First-principles data

HSE06 run on Sn3GeS4 in R3 finished: calculated Eg (direct) = 2.15 eV [experiment: Ge0.25Sn0.75S (Pnma): smallest direct gap = 1.31 eV (nanostructure, diffuse reflectance)]